DFT results

tetragonal HfV2N (P4/nmm), keeping the HfTa2N lattice; PBEsol; net magnetization: 0.11 μB per atom
hexagonal ScPtZn (P-62m); HISS+SOC; computed bandgap: 0.00 eV
CaBeSbH (P3m1); r2SCAN; ρ: 4.121 g cm⁻³; mean distance to the closest neighbouring atom: 1.944 angstrom; lattice parameter a: 4.118 angstrom; c: 4.717 angstrom; mean bond length between the Ca site and its 3 nearest neighbours: 2.403 angstrom
rhombohedral AuRhS2 (R-3m); HSE06; effective mass of electrons: 0.36 m0
TiNbAl2 (P4/mmm); r2SCAN; C13: 107.8 GPa; C33: 194.4 GPa; C44: 127.6 GPa; Poisson's ratio from the Hill-averaged bulk and shear moduli: 0.287
monoclinic Mg4S2SeTe (C2/m); LDA; V/N: 20.1 A^3/atom
InAl3N2As2 (P3m1), +3.6% shear strain between [1-100] and [11-20]; SOGGA; density of states N(E) averaged over approximately EF ± 0.2 eV: 0.097 states/eV per atom; ΔE vs. the undeformed cell: 2.469 meV atom⁻¹; shear stress component: 1.166 GPa
tetragonal Mg2ZnHgS4 (P-42m); HLE16; direction-averaged optical dielectric constant: 4.200; orientationally averaged refractive index in the long-wavelength limit: 2.049
monoclinic Ba2Bi2O5 (P21/c); HSE06; lattice parameter a: 7.465 angstrom; lattice parameter b: 7.457 angstrom; c: 6.282 angstrom; ρ: 7.462 g cm⁻³; mean distance to the closest neighbouring atom: 2.197 angstrom; angle between the a and c axes of the conventional cell: 100.5 deg; vs measured: a = 7.341, b = 7.579, c = 6.072 Å (synchrotron X-ray and neutron powder diffraction, on the paper's own axes)
cubic Ce3GaN (Pm-3m); HISS; net magnetization: 0.64 μB per atom
tetragonal AgAlSnTe4 (I-4); PBEsol (remark: doubtful); direction-averaged optical dielectric constant: 12.53; orientationally averaged refractive index in the long-wavelength limit: 3.540
rhombohedral TaMoSi3C5 (R3m); HSE06; density of states N(E) averaged over approximately EF ± 0.2 eV: 0.248 states/eV per atom
orthorhombic MnInAl (Pmmm); HSE06; V/N: 21.0 A^3/atom
hexagonal NbB4 (P63/mmc); SevenNet-l3i5 (machine-learned potential); frequency of the lowest Γ-point optical mode (negative values denote imaginary frequencies): 93.07 cm^-1
rhombohedral Ga3Al2PSb4 (R3m); revTPSS (remark: doubtful: it includes the strain energy of another functional's geometry); formation enthalpy: -0.10 eV per atom
tetragonal Fe2MnCo5Al4 (I4/mmm); MACE-MPA-0 (machine-learned potential); polycrystalline transverse sound velocity: 3.882 km s⁻¹; Debye temperature ΘD from the average sound velocity: 561.7 K
GaNbO4 (I-4m2); DD-r²SCANH; computed bandgap: 3.76 eV
tetragonal MgInZr8Ag2 (I4/mmm); r²SCAN+SOC; density of states N(E) averaged over approximately EF ± 0.4 eV: 0.801 states/eV per atom
orthorhombic LaTi2CoIr (Cmcm); PBEsol; V/N: 18.3 A^3/atom
MoN (P63/mmc), -1.2% biaxial strain in the (10-10) plane; PET-OMAD-S (machine-learned potential); frequency of the lowest Γ-point optical mode (negative values denote imaginary frequencies): 120.1 cm^-1
trigonal CdZn3Te4 (P3m1); HISS+SOC; computed Eg (direct): 1.859 eV
TlAsF6 (R-3m); r2SCAN; ρ: 5.251 g cm⁻³; mean distance to the closest neighbouring atom: 1.895 angstrom; lattice parameter a: 7.576 angstrom; c: 7.507 angstrom; mean bond length between the As site and its 6 nearest neighbours: 1.742 angstrom
rhombohedral KTaF6 (R-3); r2SCAN; C33: 17.20 GPa; C44: 14.06 GPa; Poisson's ratio from the Hill-averaged bulk and shear moduli: 0.345; polycrystalline longitudinal sound velocity: 2.779 km s⁻¹; polycrystalline transverse sound velocity: 1.352 km s⁻¹; Debye temperature ΘD from the average sound velocity: 157.7 K
tetragonal NaAu2Cl3 (I4/mmm); PBEsol; orientationally averaged effective hole mass (harmonic average): 0.831 m0; isotropic shear modulus μ (Hill approximation): 6.63 GPa; VRH Young's modulus: 18.20 GPa; C11: 14.51 GPa; C12: 12.31 GPa